DFT results

Q: What does r²SCAN give for BeGa2Ti3 (space group P-3m1)?
A: The density is 5.498 g/cm³, the mean distance to the nearest neighbour is 2.638 Å, the lattice constant a is 4.359 Å, the lattice constant c is 5.359 Å, the mean distance from Be to its 8 nearest neighbours is 2.669 Å and the mean distance from Ga to its 8 nearest neighbours is 2.675 Å.

Task: estimate the r²SCAN result for ferroelectric LN(112̄0) (5.1 Å film).
Answer: ionization energy 6.91 eV

Task: estimate the HSE result for the (11-20) surface of SrGe2 (space group P-3m1) (10.3 Å film) (remark: doubtful: the k-mesh, or the interpolation on it, may be too coarse).
Answer: work function 3.64 eV

Task: estimate the GGA-PBE result for AuCuSn₂(001) (space group Pnnm, #58) (8.8 Å film) (remark: doubtful).
Answer: density of states within about 0.2 eV of the Fermi level 0.375 states/eV per atom

Q: What does GGA-PBEsol give for niobium disulphide(001) (space group I4₁/amd, #141) (7.2 Å film) (remark: doubtful)?
A: The density of states within about 0.2 eV of the Fermi level is 0.324 states/eV per atom.

Q: What does DFT-LDA give for Hf₃ZrS₈ (space group P3̄m1, #164)?
A: The calculated band gap is 0.59 eV.

Task: estimate the r²SCAN result for a (0001) film of Ti (about 12 Å thick, with Al for the outermost Ti).
Answer: density of states within about 0.2 eV of the Fermi level 0.668 states/eV per atom

Q: What does HSE06@PBE give for InAl₃As₄(010) (space group Cm, #8) (6.1 Å film)?
A: The calculated band gap is 0.92 eV.

Task: estimate the DFT-LDA result for a two-dimensional crystal of NbWSe₄ (space group Cm, #8) (2 layers).
Answer: density of states within about 0.2 eV of the Fermi level 0.554 states/eV per atom

Task: estimate the GGA-PBE result for lithium iron arsenide(100) (space group P4/nmm, #129) (5.7 Å film).
Answer: surface energy 1.10 J/m2

Task: estimate the r²SCAN result for the (010) surface of WMo2 (space group Fmmm) (11.1 Å film).
Answer: calculated band gap 0.00 eV

Task: estimate the r2SCAN+rVV10 result for Zn₂SeS(112̄0) (space group P3m1, #156) (9.7 Å film) (remark: doubtful: it includes the strain energy of another functional's geometry).
Answer: surface energy 0.53 J/m2

Q: What does PET-OMat-S (machine-learned potential) give for Ga₂AlNP₂ (space group Imm2, #44)?
A: The volume is 17.1 Å³/atom.

Task: estimate the GGA-PBEsol result for Si₃As₃N(0001) (space group P6₃/m, #176) (9.6 Å film).
Answer: surface energy 0.11 J/m2

Q: What does SCAN give for Na₂Li₂SeS₃ (space group P3m1, #156) (remark: doubtful: it includes the strain energy of another functional's geometry)?
A: The formation energy is -1.02 eV/atom.

Q: What does DFT-LDA give for Co₂AgCu (space group P1, #1)?
A: The net magnetic moment is 0.75 μB/atom.

Q: What does GGA-PBE give for LuOs₂Si₂(100) (space group I4/mmm, #139) (6.2 Å film)?
A: The density of states within about 0.2 eV of the Fermi level is 0.758 states/eV per atom.

Task: estimate the DFT-LDA result for MgZnO₂ (space group Cm, #8).
Answer: calculated widest gap near the Fermi level 1.832 eV and calculated gap between filled and empty levels 1.832 eV
Measurements on MgZnO2 (alloy, P63mc) find a band gap of 4.5 eV (film).

Q: What does r2SCAN+rVV10 give for TiW(010) (space group Cmmm, #65) (6.8 Å film) (remark: doubtful: it includes the strain energy of another functional's geometry)?
A: The surface energy is 2.94 J/m2.

Task: estimate the HSE06@PBE result for the Ge_Si defect (site 2 of 2) in SnSi₅C₆ (space group P31m, #157) (1 in 15).
Answer: calculated widest gap near the Fermi level 3.342 eV and calculated gap between filled and empty levels 3.342 eV

Task: estimate the GGA-PBE result for the V_Ge⁰ defect (site 3 of 4) in GeSi₃ (space group P3m1, #156) (48-atom cell, Si-rich) (remark: doubtful: it includes the strain energy of another functional's geometry).
Answer: formation energy 2.51 eV

Task: estimate the HSE result for the V_Sn⁰ defect in Li₂SnN₂ (space group P3̄m1, #164) (45-atom cell).
Answer: calculated widest gap near the Fermi level 1.426 eV, calculated gap between filled and empty levels 0.000 eV, net spin moment of the cell 4 μB and largest spin moment on one atom 0.434 μB

Task: estimate the GGA-PBE result for the (11-20) surface of LaAgO2 (space group R-3m) (7.7 Å film).
Answer: ionization energy 4.31 eV

Task: estimate the PET-OMat-S (machine-learned potential) result for InGaNAs (space group P3m1, #156).
Answer: elastic constant C44 21.09 GPa, Poisson's ratio (Hill average) 0.306, Vickers hardness (empirical estimate) 5.337 GPa, longitudinal speed of sound in a polycrystal 4.679 km/s, transverse speed of sound in a polycrystal 2.474 km/s and elastic Debye temperature 305.1 K

Task: estimate the SCAN result for elemental silicon(110) (13.6 Å film, hydrogen-capped).
Answer: electron affinity 3.68 eV

Q: What does r²SCAN give for InGa₂AlP₄ (space group Pm, #6)?
A: The volume is 21.7 Å³/atom.

Task: estimate the HSE06@PBE result for TaCl₂I₂ (space group Immm, #71).
Answer: calculated widest gap near the Fermi level 1.900 eV and calculated gap between filled and empty levels 1.900 eV

Task: estimate the DFT-LDA result for the (010) surface of PtPdTe4 (space group P21/c) (6.8 Å film).
Answer: electron affinity 4.84 eV

Task: estimate the RPBE result for CoNiGeSi(010) (space group Pmc2₁, #26) (17.5 Å film).
Answer: work function 4.15 eV

Q: What does rev-vdW-DF2 give for ZrNbB₄ (space group Immm, #71) (remark: doubtful: it includes the strain energy of another functional's geometry)?
A: The formation energy is -0.90 eV/atom.

Q: What does GGA-PBE give for a sheet of CrI2Cl (remark: doubtful: the cell and its end members may not have kept one structure)?
A: The energy of mixing from CrCl3 and CrI3 as such sheets is 16.32 meV/atom.

Q: What does r2SCAN+SOC give for YAl₂N₃(100) (space group P2₁/m, #11) (11.1 Å film) (remark: doubtful: it includes the strain energy of another functional's geometry)?
A: The surface energy is 2.89 J/m2.